Measurements on CsGeBr3 (R3m) find a highest zone-centre phonon of 160 cm⁻¹ (powder, unpolarised Raman).
Task: estimate the a learned potential, harmonic, on a structure that the potential relaxed and DFT didn't result for orthorhombic cesium germanium bromide (space group Ama2, #40).
Answer: MLIP-predicted lowest ω_opt(Γ) (< 0 if imaginary) -12 cm^-1, ML-potential frequency of the top Gamma-point phonon excluding the LO shift 239 cm^-1, MLIP-predicted frequency of the softest cell-doubling mode (negative for an unstable mode) -12 cm^-1, most negative phonon frequency (MLIP, 0 if no imaginary modes) -12 cm^-1 and upper limit of the phonon spectrum predicted by an ML potential 249 cm^-1

Q: What does PET-OMat, harmonic (on a structure that the potential relaxed and DFT didn't) give for hexagonal PrAcI6 (space group P-6, #174)?
A: The MLIP-predicted lowest ω_opt(Γ) (< 0 if imaginary) is 45 cm^-1, the ML-potential frequency of the top Gamma-point phonon excluding the LO shift is 107 cm^-1, the MLIP-predicted frequency of the softest cell-doubling mode (negative for an unstable mode) is 18 cm^-1, the most negative phonon frequency (MLIP, 0 if no imaginary modes) is 0 cm^-1, the upper limit of the phonon spectrum predicted by an ML potential is 136 cm^-1 and the average phonon frequency from a machine-learning interatomic potential is 75 cm^-1.

Q: What does a learned potential, harmonic, on a structure that the potential relaxed and DFT didn't give for orthorhombic TlCuHfTe3 (space group Cmcm, #63) (element: Tl)?
A: The MLIP-predicted lowest ω_opt(Γ) (< 0 if imaginary) is 17 cm^-1, the ML-potential frequency of the top Gamma-point phonon excluding the LO shift is 177 cm^-1, the MLIP-predicted frequency of the softest cell-doubling mode (negative for an unstable mode) is -16 cm^-1, the most negative phonon frequency (MLIP, 0 if no imaginary modes) is -16 cm^-1 and the upper limit of the phonon spectrum predicted by an ML potential is 184 cm^-1.

Task: estimate the a learned potential, harmonic, on a structure that the potential relaxed and DFT didn't result for Li2CdCl4 (space group Pc).
Answer: MLIP-predicted lowest ω_opt(Γ) (< 0 if imaginary) 53 cm^-1, ML-potential frequency of the top Gamma-point phonon excluding the LO shift 430 cm^-1, MLIP-predicted frequency of the softest cell-doubling mode (negative for an unstable mode) 15 cm^-1, most negative phonon frequency (MLIP, 0 if no imaginary modes) 0 cm^-1, upper limit of the phonon spectrum predicted by an ML potential 468 cm^-1 and average phonon frequency from a machine-learning interatomic potential 186 cm^-1

Task: estimate the a learned potential, harmonic, on a structure that the potential relaxed and DFT didn't result for dolomite-type barium titanium borate (space group R-3, #148).
Answer: MLIP-predicted lowest ω_opt(Γ) (< 0 if imaginary) 91 cm^-1, ML-potential frequency of the top Gamma-point phonon excluding the LO shift 1238 cm^-1, MLIP-predicted frequency of the softest cell-doubling mode (negative for an unstable mode) 36 cm^-1, most negative phonon frequency (MLIP, 0 if no imaginary modes) 0 cm^-1, upper limit of the phonon spectrum predicted by an ML potential 1441 cm^-1 and average phonon frequency from a machine-learning interatomic potential 515 cm^-1

Q: What does a learned potential, harmonic, on a structure that the potential relaxed and DFT didn't give for rhombohedral Na3CuC4 (space group R3m, #160)?
A: The MLIP-predicted lowest ω_opt(Γ) (< 0 if imaginary) is 65 cm^-1, the ML-potential frequency of the top Gamma-point phonon excluding the LO shift is 1944 cm^-1, the MLIP-predicted frequency of the softest cell-doubling mode (negative for an unstable mode) is 27 cm^-1, the most negative phonon frequency (MLIP, 0 if no imaginary modes) is 0 cm^-1, the upper limit of the phonon spectrum predicted by an ML potential is 1945 cm^-1 and the average phonon frequency from a machine-learning interatomic potential is 360 cm^-1.

Task: estimate the a learned potential, harmonic, on a structure that the potential relaxed and DFT didn't result for monoclinic hexavanadium tridecaoxide (space group Cm, #8).
Answer: MLIP-predicted lowest ω_opt(Γ) (< 0 if imaginary) 77 cm^-1, ML-potential frequency of the top Gamma-point phonon excluding the LO shift 1060 cm^-1, MLIP-predicted frequency of the softest cell-doubling mode (negative for an unstable mode) -293 cm^-1, most negative phonon frequency (MLIP, 0 if no imaginary modes) -293 cm^-1 and upper limit of the phonon spectrum predicted by an ML potential 1060 cm^-1

Q: What does PET-MAD, harmonic (on a structure that the potential relaxed and DFT didn't) give for monoclinic Ba3Ge2O7 (space group C2, #5)?
A: The MLIP-predicted lowest ω_opt(Γ) (< 0 if imaginary) is 73 cm^-1, the ML-potential frequency of the top Gamma-point phonon excluding the LO shift is 790 cm^-1, the MLIP-predicted frequency of the softest cell-doubling mode (negative for an unstable mode) is 23 cm^-1, the most negative phonon frequency (MLIP, 0 if no imaginary modes) is 0 cm^-1, the upper limit of the phonon spectrum predicted by an ML potential is 805 cm^-1 and the average phonon frequency from a machine-learning interatomic potential is 297 cm^-1.

Task: estimate the PET-MAD, harmonic (on a structure that the potential relaxed and DFT didn't) result for tetragonal Mg3Zr2N3 (space group I4/mmm, #139).
Answer: MLIP-predicted lowest ω_opt(Γ) (< 0 if imaginary) 120 cm^-1, ML-potential frequency of the top Gamma-point phonon excluding the LO shift 582 cm^-1, MLIP-predicted frequency of the softest cell-doubling mode (negative for an unstable mode) 54 cm^-1, most negative phonon frequency (MLIP, 0 if no imaginary modes) 0 cm^-1, upper limit of the phonon spectrum predicted by an ML potential 623 cm^-1 and average phonon frequency from a machine-learning interatomic potential 310 cm^-1

Task: estimate the PET-MAD, harmonic (on a structure that the potential relaxed and DFT didn't) result for RbAgBi2Se4 (space group R-3m) (element: Ag).
Answer: MLIP-predicted lowest ω_opt(Γ) (< 0 if imaginary) 30 cm^-1, ML-potential frequency of the top Gamma-point phonon excluding the LO shift 168 cm^-1, MLIP-predicted frequency of the softest cell-doubling mode (negative for an unstable mode) 12 cm^-1, most negative phonon frequency (MLIP, 0 if no imaginary modes) 0 cm^-1, upper limit of the phonon spectrum predicted by an ML potential 169 cm^-1 and average phonon frequency from a machine-learning interatomic potential 87 cm^-1

Q: What does PET-OMat, harmonic (on a structure that the potential relaxed and DFT didn't) give for cubic potassium manganese chloride (space group Pm-3m, #221)?
A: The MLIP-predicted lowest ω_opt(Γ) (< 0 if imaginary) is 50 cm^-1, the ML-potential frequency of the top Gamma-point phonon excluding the LO shift is 215 cm^-1, the MLIP-predicted frequency of the softest cell-doubling mode (negative for an unstable mode) is -53 cm^-1, the most negative phonon frequency (MLIP, 0 if no imaginary modes) is -53 cm^-1, the upper limit of the phonon spectrum predicted by an ML potential is 285 cm^-1 and the octahedral tilt mode frequency (machine-learned potential, negative if imaginary) is -53 cm^-1.

Q: What does a learned potential, harmonic, on a structure that the potential relaxed and DFT didn't give for AgBaNO5 (space group Cmcm)?
A: The MLIP-predicted lowest ω_opt(Γ) (< 0 if imaginary) is -75 cm^-1, the ML-potential frequency of the top Gamma-point phonon excluding the LO shift is 1445 cm^-1, the MLIP-predicted frequency of the softest cell-doubling mode (negative for an unstable mode) is -75 cm^-1, the most negative phonon frequency (MLIP, 0 if no imaginary modes) is -75 cm^-1 and the upper limit of the phonon spectrum predicted by an ML potential is 1489 cm^-1.

Q: What does a learned potential, harmonic, on a structure that the potential relaxed and DFT didn't give for monoclinic TiCl2F2 (space group C2/m, #12)?
A: The MLIP-predicted lowest ω_opt(Γ) (< 0 if imaginary) is 53 cm^-1, the ML-potential frequency of the top Gamma-point phonon excluding the LO shift is 546 cm^-1, the MLIP-predicted frequency of the softest cell-doubling mode (negative for an unstable mode) is 22 cm^-1, the most negative phonon frequency (MLIP, 0 if no imaginary modes) is 0 cm^-1, the upper limit of the phonon spectrum predicted by an ML potential is 629 cm^-1 and the average phonon frequency from a machine-learning interatomic potential is 262 cm^-1.

Task: estimate the a learned potential, harmonic, on a structure that the potential relaxed and DFT didn't result for orthorhombic Li3Al3Se4S2 (space group Pna21, #33).
Answer: MLIP-predicted lowest ω_opt(Γ) (< 0 if imaginary) 37 cm^-1, ML-potential frequency of the top Gamma-point phonon excluding the LO shift 486 cm^-1, MLIP-predicted frequency of the softest cell-doubling mode (negative for an unstable mode) 19 cm^-1, most negative phonon frequency (MLIP, 0 if no imaginary modes) 0 cm^-1, upper limit of the phonon spectrum predicted by an ML potential 495 cm^-1 and average phonon frequency from a machine-learning interatomic potential 255 cm^-1

Q: What does a learned potential, harmonic, on a structure that the potential relaxed and DFT didn't give for tetragonal RbLiMgI4 (space group I-4, #82) (element: Li)?
A: The MLIP-predicted lowest ω_opt(Γ) (< 0 if imaginary) is 34 cm^-1, the ML-potential frequency of the top Gamma-point phonon excluding the LO shift is 281 cm^-1, the MLIP-predicted frequency of the softest cell-doubling mode (negative for an unstable mode) is 24 cm^-1, the most negative phonon frequency (MLIP, 0 if no imaginary modes) is 0 cm^-1, the upper limit of the phonon spectrum predicted by an ML potential is 310 cm^-1 and the average phonon frequency from a machine-learning interatomic potential is 114 cm^-1.

Task: estimate the PET-MAD, harmonic (on a structure that the potential relaxed and DFT didn't) result for BaAu(CN)3 (space group P4/nmm).
Answer: MLIP-predicted lowest ω_opt(Γ) (< 0 if imaginary) -76 cm^-1, ML-potential frequency of the top Gamma-point phonon excluding the LO shift 2166 cm^-1, MLIP-predicted frequency of the softest cell-doubling mode (negative for an unstable mode) -85 cm^-1, most negative phonon frequency (MLIP, 0 if no imaginary modes) -85 cm^-1 and upper limit of the phonon spectrum predicted by an ML potential 2166 cm^-1

Q: What does PET-MAD, harmonic (on a structure that the potential relaxed and DFT didn't) give for YNbN2I2 (space group P21/m)?
A: The MLIP-predicted lowest ω_opt(Γ) (< 0 if imaginary) is 27 cm^-1, the ML-potential frequency of the top Gamma-point phonon excluding the LO shift is 819 cm^-1, the MLIP-predicted frequency of the softest cell-doubling mode (negative for an unstable mode) is 14 cm^-1, the most negative phonon frequency (MLIP, 0 if no imaginary modes) is 0 cm^-1, the upper limit of the phonon spectrum predicted by an ML potential is 822 cm^-1 and the average phonon frequency from a machine-learning interatomic potential is 267 cm^-1.

Task: estimate the PET-OMat, harmonic (on a structure that the potential relaxed and DFT didn't) result for SrNiN (space group Cmcm).
Answer: MLIP-predicted lowest ω_opt(Γ) (< 0 if imaginary) 86 cm^-1, ML-potential frequency of the top Gamma-point phonon excluding the LO shift 607 cm^-1, MLIP-predicted frequency of the softest cell-doubling mode (negative for an unstable mode) 58 cm^-1, most negative phonon frequency (MLIP, 0 if no imaginary modes) 0 cm^-1, upper limit of the phonon spectrum predicted by an ML potential 627 cm^-1 and average phonon frequency from a machine-learning interatomic potential 246 cm^-1

Q: What does a learned potential, harmonic, on a structure that the potential relaxed and DFT didn't give for Rb2K2O3 (space group P2/m)?
A: The MLIP-predicted lowest ω_opt(Γ) (< 0 if imaginary) is 57 cm^-1, the ML-potential frequency of the top Gamma-point phonon excluding the LO shift is 811 cm^-1, the MLIP-predicted frequency of the softest cell-doubling mode (negative for an unstable mode) is -11 cm^-1, the most negative phonon frequency (MLIP, 0 if no imaginary modes) is -11 cm^-1 and the upper limit of the phonon spectrum predicted by an ML potential is 813 cm^-1.

Measurements on As2O3 (P21/c) find a highest zone-centre phonon of 814 cm⁻¹ (Raman).
Task: estimate the PET-MAD, harmonic (on a structure that the potential relaxed and DFT didn't) result for claudetite II (arsenic trioxide) (space group P21/c, #14) (element: O).
Answer: MLIP-predicted lowest ω_opt(Γ) (< 0 if imaginary) 20 cm^-1, ML-potential frequency of the top Gamma-point phonon excluding the LO shift 833 cm^-1, MLIP-predicted frequency of the softest cell-doubling mode (negative for an unstable mode) 12 cm^-1 and upper limit of the phonon spectrum predicted by an ML potential 835 cm^-1

Q: What does PET-MAD, harmonic (on a structure that the potential relaxed and DFT didn't) give for tetragonal BaFeH8 (space group I-4m2, #119)?
A: The MLIP-predicted lowest ω_opt(Γ) (< 0 if imaginary) is 94 cm^-1, the ML-potential frequency of the top Gamma-point phonon excluding the LO shift is 2106 cm^-1, the MLIP-predicted frequency of the softest cell-doubling mode (negative for an unstable mode) is 30 cm^-1, the most negative phonon frequency (MLIP, 0 if no imaginary modes) is 0 cm^-1, the upper limit of the phonon spectrum predicted by an ML potential is 2106 cm^-1 and the average phonon frequency from a machine-learning interatomic potential is 905 cm^-1.

Task: estimate the PET-OMat, harmonic (on a structure that the potential relaxed and DFT didn't) result for monoclinic MnC3S (space group C2/m, #12) (element: C).
Answer: MLIP-predicted lowest ω_opt(Γ) (< 0 if imaginary) 2 cm^-1, ML-potential frequency of the top Gamma-point phonon excluding the LO shift 1585 cm^-1, MLIP-predicted frequency of the softest cell-doubling mode (negative for an unstable mode) 1 cm^-1, most negative phonon frequency (MLIP, 0 if no imaginary modes) 0 cm^-1, upper limit of the phonon spectrum predicted by an ML potential 1629 cm^-1 and average phonon frequency from a machine-learning interatomic potential 623 cm^-1

Task: estimate the a learned potential, harmonic, on a structure that the potential relaxed and DFT didn't result for orthorhombic rubidium germanium chloride (space group Ama2, #40).
Answer: MLIP-predicted lowest ω_opt(Γ) (< 0 if imaginary) 6 cm^-1, ML-potential frequency of the top Gamma-point phonon excluding the LO shift 336 cm^-1, MLIP-predicted frequency of the softest cell-doubling mode (negative for an unstable mode) -14 cm^-1, most negative phonon frequency (MLIP, 0 if no imaginary modes) -14 cm^-1 and upper limit of the phonon spectrum predicted by an ML potential 347 cm^-1

Q: What does PET-OMat, harmonic, on a structure that the potential relaxed and DFT didn't give for orthorhombic KCr2F7 (space group Imma, #74)?
A: The MLIP-predicted lowest ω_opt(Γ) (< 0 if imaginary) is 47 cm^-1, the ML-potential frequency of the top Gamma-point phonon excluding the LO shift is 598 cm^-1, the MLIP-predicted frequency of the softest cell-doubling mode (negative for an unstable mode) is -10 cm^-1 and the upper limit of the phonon spectrum predicted by an ML potential is 644 cm^-1.